Computed values

compound; symmetry; system; experimental value; method; remark; computed band gap Eg [eV]
GaOSc3; P63/mmc, No. 194; (10-10) surface, 15.8 Å film; -; HSE06; -; 0.00
OTi3Zn2; P4132, No. 213; (001) surface, 8.4 Å film; -; HISS; -; 0.00
CdMg2S2Se; Cmc21, No. 36; (010) surface, 7.1 Å film; -; HSE06; -; 3.50
TiV3Pd8; C2/m; -; -; HISS; -; 0.00
CuGaTi; P-62m, No. 189; -; -; PBEsol; -; 0.00
As3Ba8H4Sb; I4mm, No. 107; -; -; RS-DDH; -; 1.24
Al2Si2P3Br3; P31m; -; -; sX-LDA; -; 2.58
Ni2Se3Te; R-3m, No. 166; -; -; rVV10; -; 0.00
Ga4In2SSe2Te3; Cm, No. 8; -; -; M06-SX; -; 1.96
Sr3FeSn2O9; P-3m1; -; -; HSE06; -; 0.00
CoTaTi2; P4/mmm, No. 123; -; -; vdW-DF2; -; 0.00
BaRh4Sn6; I-42m, No. 121; (001) surface, 14.4 Å film; -; HSE12s; -; 0.00
CHfSiZr; -; film with its surfaces parallel to the (110) planes, about 12 Å thick (on the ordered crystal's own axes), with Ge for the outermost Si; -; PBEsol; -; 0.00
YbCu2; I41/amd; -; -; TM; 4f levels left out; 0.00
MoPdSe4; P21/c, No. 14; -; -; HSE06; -; 0.00
B-tantalum(V) oxide; C2/c, No. 15; -; Ta2O5 (phase not stated): band gap = 3.9 eV; PBEsol; -; 3.10
half-Heusler GeNiTi; F-43m, No. 216; (110) surface, 7.9 Å film; -; HSE06; -; 0.41
NaRhSe2; R-3m, No. 166; (11-20) surface, 7.6 Å film; -; r²SCAN; -; 0.34
As2AuPdSr; -; film with its surfaces parallel to the (100) planes, about 9 Å thick (on the ordered crystal's own axes), with Cu for the outermost Au; -; HSE06; -; 0.00
Cl6PoRb2; I4/m, No. 87; (101) surface, 11.9 Å film; -; HSE06; -; 4.39
ScRh6Ga5; Cmmm; -; -; PBEsol; -; 0.00
LuO4Y; -; film with its surfaces parallel to the (010) planes, about 7 Å thick (on the ordered crystal's own axes), with La for the outermost Lu; -; HSE06; -; 3.97
HfS6Zr2; P-3m1, No. 164; -; -; HSE06; doubtful: the cells may differ in a second way, such as a distortion that only some of them made, so their differences needn't come from the stated change; 0.65
AsBr6Fr2Na; Fm-3m, No. 225; -; -; HSE12; -; 3.47
CuHfInPd; F-43m, No. 216; -; -; HSE06; -; 0.00
LaSe2 (lanthanum diselenide); Immm, No. 71; -; LaSe2 (P21/c): band gap = 1.06 eV (film, optical transmission); HSE06; -; 1.91
K3InBr4; I4/mmm; -; -; HSE03; -; 3.01
L21 NiRh2Sn; -; (110) surface, 8.6 Å film; -; PBEsol+DMFT; -; 0.00
HgSbP; P3m1; (11-20) surface, 5.8 Å film; -; N12-SX; -; 1.12
AlInSe2; Cc, No. 9; (010) surface, 13.0 Å film; -; HSE06; -; 1.71
CdMgSe4Zn2; Cm, No. 8; -; -; GW (G0W0 from r2SCAN); -; 2.14
AgCoCu4; P4mm, No. 99; -; -; HISS; -; 0.00